DFT results

Crystal & Symmetry & Case & measured & Functional & Result \\
\hline
YCuTe2 & P-3m1 & - & - & r²SCAN & E_form -1.03 eV atom⁻¹ \\
Cs3NiO2(O2)2 & P1 & - & - & r2SCAN+U & cell volume per atom 23.1 A^3/atom \\
NbVTcGa & F-43m & - & - & r²SCAN & density 8.57 g/cc; formation energy ΔE_cp relative to the most competing phases 132 meV atom⁻¹; cohesive energy 5.37 eV atom⁻¹; N(E_F) 0.65 per eV per atom \\
Ti3O4 & I-43d & - & - & PBE & cell volume per atom 9.2 A^3/atom \\
ThUSb4 & P4mm & - & - & r2SCAN+rVV10 & magnetic moment per atom 0.00 μB/atom \\
skippenite (Bi2TeSe2) & R-3m & - & density = 7.94 g/cm³ (tetradymite structure, from X-ray cell) & r2SCAN+rVV10 & density 7.55 g/cc; formation energy ΔE_cp relative to the most competing phases 41 meV atom⁻¹; cohesive energy 2.95 eV atom⁻¹ \\
Na2CrF4 & P21/c & - & - & r2SCAN+U & density 3.26 g/cc; formation energy ΔE_cp relative to the most competing phases 68 meV atom⁻¹ \\
ordered AuBr0.25Cl0.75 & Pmm2 & compare: mixture & - & RPBE against the same mixture & RPBE formation energy with respect to the mixture of competing phases -5 meV atom⁻¹ \\
NaCaScF6 & P-3 & - & - & r²SCAN & cell volume per atom 11.1 A^3/atom \\
zirconium trihydride (ZrH3) & Pm-3n & - & - & PBEsol & E_form -0.47 eV atom⁻¹ \\
K2CdO2 & I4/mmm & - & - & PBE & E_form -1.13 eV atom⁻¹ \\
sodium cuprate(III) (NaCuO2) & C2/m & - & - & PBE & density 4.03 g/cc; formation energy ΔE_cp relative to the most competing phases 9 meV atom⁻¹; cohesive energy 3.70 eV atom⁻¹ \\
KLi2BaTe4 & I4mm & - & - & r²SCAN & E_form -1.24 eV atom⁻¹ \\
LaTa8N & I4/mmm & - & - & r²SCAN & cell volume per atom 18.3 A^3/atom \\
ScMnCo2 & P3m1 & - & - & r²SCAN & maximum local moment m_max 3.85 μB; magnetization 1.23 T; absolute value of the spin polarization at E_F 35 %; min(E_non-FM) − E_FM 21 meV per magnetic atom \\
silicon pyrophosphate (SiP2O7) & P63/m & - & - & DD-r2SCANH & difference between the lowest direct and fundamental band gaps (E_dir − E_g) in DD-r2SCANH 0.00 eV \\
EuOs2As2 & I4/mmm & - & - & r²SCAN & B_0 80 GPa \\
anatase-type ZrO2 & I41/amd & - & ZrO2 (monoclinic, P21/c): smallest direct gap = 5.3 eV (electron energy loss spectroscopy) & HSE06 & calculated minimum vertical gap between the valence and conduction bands 5.78 eV \\
LiPaN2 & Fm-3m & - & - & r²SCAN & modulus of rigidity 62 GPa; modulus of elasticity 170 GPa \\
Co3VSe4 & R3m & - & - & r²SCAN & density 5.41 g/cc; cohesive energy 4.10 eV atom⁻¹ \\
Zr3Pt3As4 & I-43d & - & - & HSE06 & calculated energy band gap 1.59 eV \\
vanadium dioxide(M) & - & - & density = 4.65 g/cm³ & r2SCAN+U & density 4.66 g/cc; formation energy ΔE_cp relative to the most competing phases -19 meV atom⁻¹ \\
K2BiTaO6 & Cmmm & - & - & r²SCAN & magnetic moment per atom 0.00 μB/atom \\
cesium hexachlorotungstate(IV) (Cs2WCl6) & I4/mmm & - & - & r2SCAN+rVV10 & density 4.16 g/cc; formation energy ΔE_cp relative to the most competing phases -55 meV atom⁻¹; cohesive energy 3.76 eV atom⁻¹ \\